formula & space group & method & result & measured \\
\hline
monoclinic Ge2(OH)Br & Cm, No. 8 & r2SCAN+rVV10 & electron density-of-states effective mass 0.29 m_e; m*e along the lightest axis 0.05 m_e; heaviest principal electron mass 19.99 m_e; energy separation to the next conduction band at the CBM 2.13 eV; density of states effective mass of holes mdh 0.46 m_e; hole effective mass in the lightest direction 0.07 m_e & - \\
LuHS & P-6m2 & r2SCAN+D4 & electron density-of-states effective mass 0.31 m_e; minimum CB to CB+1 separation ΔE_min around the CBM 2.24 eV; m*e along the lightest axis 0.24 m_e; heaviest principal electron mass 0.55 m_e; energy separation to the next conduction band at the CBM 2.74 eV; density of states effective mass of holes mdh 0.29 m_e & - \\
rhombohedral TlOCl & R-3m, No. 166 & r2SCAN+rVV10 & electron density-of-states effective mass 0.20 m_e; m*e along the lightest axis 0.21 m_e; heaviest principal electron mass 0.21 m_e; energy separation to the next conduction band at the CBM 2.19 eV; density of states effective mass of holes mdh 20.26 m_e; hole effective mass in the lightest direction 3.43 m_e & - \\
rhombohedral Li6CaPb2O6 & R-3, No. 148 & r²SCAN & electron density-of-states effective mass 4.59 m_e; m*e along the lightest axis 0.87 m_e; heaviest principal electron mass 2.88 m_e; energy separation to the next conduction band at the CBM 1.46 eV; density of states effective mass of holes mdh 14.65 m_e; hole effective mass in the lightest direction 4.44 m_e & - \\
Sr3H4S5 & P-3m1 & r2SCAN+rVV10 & electron density-of-states effective mass 2.16 m_e; m*e along the lightest axis 0.61 m_e; heaviest principal electron mass 4.88 m_e; energy separation to the next conduction band at the CBM 0.73 eV; density of states effective mass of holes mdh 2.50 m_e; hole effective mass in the lightest direction 1.14 m_e & - \\
rhombohedral Ca3(BO3)2 & R-3c, No. 167 & r2SCAN+rVV10 & electron density-of-states effective mass 0.56 m_e; m*e along the lightest axis 0.39 m_e; heaviest principal electron mass 0.69 m_e; energy separation to the next conduction band at the CBM 0.98 eV; density of states effective mass of holes mdh 4.28 m_e; hole effective mass in the lightest direction 1.28 m_e & - \\
ellisite (Tl3AsS3) & - & r²SCAN & electron density-of-states effective mass 0.48 m_e; m*e along the lightest axis 0.44 m_e; heaviest principal electron mass 0.57 m_e; energy separation to the next conduction band at the CBM 0.93 eV; density of states effective mass of holes mdh 1.14 m_e; hole effective mass in the lightest direction 0.75 m_e & - \\
orthorhombic CrSeI & Pmmn, No. 59 & r2SCAN+rVV10 & electron density-of-states effective mass 2.71 m_e; m*e along the lightest axis 0.25 m_e; heaviest principal electron mass 15.88 m_e; energy separation to the next conduction band at the CBM 0.07 eV; density of states effective mass of holes mdh 0.68 m_e; hole effective mass in the lightest direction 0.11 m_e & - \\
CdI2-type GeI2 & P-3m1 & r²SCAN & electron density-of-states effective mass 0.42 m_e; m*e along the lightest axis 0.26 m_e; heaviest principal electron mass 1.49 m_e; energy separation to the next conduction band at the CBM 0.42 eV; density of states effective mass of holes mdh 3.98 m_e; hole effective mass in the lightest direction 1.08 m_e & - \\
pyrargyrite (Ag3SbS3) & - & r²SCAN & electron density-of-states effective mass 0.94 m_e; m*e along the lightest axis 0.43 m_e; heaviest principal electron mass 0.46 m_e; energy separation to the next conduction band at the CBM 0.57 eV; density of states effective mass of holes mdh 0.55 m_e; hole effective mass in the lightest direction 0.44 m_e & - \\
cubic InBr & Fm-3m, No. 225 & r2SCAN+rVV10 & electron density-of-states effective mass 0.70 m_e; m*e along the lightest axis 0.28 m_e; heaviest principal electron mass 0.28 m_e; energy separation to the next conduction band at the CBM 2.08 eV; density of states effective mass of holes mdh 0.69 m_e; hole effective mass in the lightest direction 0.29 m_e & - \\
SnSe & P213 & r²SCAN & electron density-of-states effective mass 0.93 m_e; m*e along the lightest axis 0.33 m_e; heaviest principal electron mass 0.33 m_e; energy separation to the next conduction band at the CBM 0.00 eV; density of states effective mass of holes mdh 0.65 m_e; hole effective mass in the lightest direction 0.24 m_e & SnSe (orthorhombic, Pnma): hole mass = 0.15 m_e (density-of-states) \\
tetragonal Zn4P2Se & I-4m2, No. 119 & r²SCAN & electron density-of-states effective mass 0.16 m_e; m*e along the lightest axis 0.13 m_e; heaviest principal electron mass 0.35 m_e; energy separation to the next conduction band at the CBM 1.25 eV; density of states effective mass of holes mdh 1.01 m_e; hole effective mass in the lightest direction 0.30 m_e & - \\
orthorhombic Li2MnBr4 & Cmmm, No. 65 & r2SCAN+U & electron density-of-states effective mass 3.84 m_e; minimum CB to CB+1 separation ΔE_min around the CBM 0.46 eV; m*e along the lightest axis 0.72 m_e; energy separation to the next conduction band at the CBM 0.59 eV; density of states effective mass of holes mdh 5.82 m_e; minimum splitting between the top two valence bands near the VBM 0.03 eV & - \\
hexagonal W2MoSe6 & P-62m, No. 189 & r²SCAN & electron density-of-states effective mass 1.37 m_e; m*e along the lightest axis 0.45 m_e; heaviest principal electron mass 16.97 m_e; energy separation to the next conduction band at the CBM 0.18 eV; density of states effective mass of holes mdh 2.81 m_e; hole effective mass in the lightest direction 0.78 m_e & - \\
tetragonal Sr2ZnTeO6 & I4/m, No. 87 & r2SCAN+rVV10 & electron density-of-states effective mass 0.35 m_e; m*e along the lightest axis 0.33 m_e; heaviest principal electron mass 0.37 m_e; energy separation to the next conduction band at the CBM 3.68 eV; density of states effective mass of holes mdh 3.20 m_e; hole effective mass in the lightest direction 1.72 m_e & - \\
CdCl2-type CdBr2 & - & r2SCAN+rVV10 & electron density-of-states effective mass 0.287 m_e; m*e along the lightest axis 0.287 m_e; heaviest principal electron mass 0.306 m_e; energy separation to the next conduction band at the CBM 2.51 eV; density of states effective mass of holes mdh 8.81 m_e; hole effective mass in the lightest direction 0.867 m_e & - \\
triclinic Hg3InSe4Br & P1, No. 1 & r2SCAN+rVV10 & electron density-of-states effective mass 0.15 m_e; m*e along the lightest axis 0.12 m_e; heaviest principal electron mass 0.20 m_e; energy separation to the next conduction band at the CBM 2.28 eV; density of states effective mass of holes mdh 0.60 m_e; hole effective mass in the lightest direction 0.18 m_e & - \\
orthorhombic Ag2BrCl & Amm2, No. 38 & r²SCAN & electron density-of-states effective mass 0.25 m_e; m*e along the lightest axis 0.23 m_e; heaviest principal electron mass 0.27 m_e; energy separation to the next conduction band at the CBM 2.43 eV; density of states effective mass of holes mdh 2.22 m_e; hole effective mass in the lightest direction 0.50 m_e & - \\
tetragonal Ac2Th2O6Te & P4/nmm, No. 129 & r²SCAN & electron density-of-states effective mass 1.07 m_e; m*e along the lightest axis 0.62 m_e; energy separation to the next conduction band at the CBM 0.05 eV; density of states effective mass of holes mdh 5.02 m_e; hole effective mass in the lightest direction 0.44 m_e; separation ΔE between the top valence band and the next lower band at the hole band edge 0.08 eV & - \\
tetragonal GeP2 & I-42m, No. 121 & r2SCAN+rVV10 & electron density-of-states effective mass 1.02 m_e; m*e along the lightest axis 0.39 m_e; heaviest principal electron mass 0.50 m_e; energy separation to the next conduction band at the CBM 0.87 eV; density of states effective mass of holes mdh 1.22 m_e; hole effective mass in the lightest direction 0.41 m_e & - \\
monoclinic LiNi2CrO4 & P2/m, No. 10 & r2SCAN+U & electron density-of-states effective mass 2.05 m_e; minimum CB to CB+1 separation ΔE_min around the CBM 0.32 eV; m*e along the lightest axis 0.74 m_e; energy separation to the next conduction band at the CBM 0.36 eV; density of states effective mass of holes mdh 1.24 m_e; minimum splitting between the top two valence bands near the VBM 0.62 eV & - \\
InSe & Pnnm & r2SCAN+rVV10 & electron density-of-states effective mass 0.41 m_e; m*e along the lightest axis 0.11 m_e; heaviest principal electron mass 0.44 m_e; energy separation to the next conduction band at the CBM 1.24 eV; density of states effective mass of holes mdh 0.62 m_e; hole effective mass in the lightest direction 0.26 m_e & InSe (gamma-rhombohedral, R3m): hole mass = 0.17 m_e (along c, quoted measured value from earlier work); InSe (phase not stated): electron mass = 0.143 m_e \\
hexagonal NaSnN & P6_3mc, No. 186 & r²SCAN & electron density-of-states effective mass 0.22 m_e; m*e along the lightest axis 0.20 m_e; heaviest principal electron mass 0.23 m_e; energy separation to the next conduction band at the CBM 1.52 eV; density of states effective mass of holes mdh 6.37 m_e; hole effective mass in the lightest direction 0.55 m_e & - \\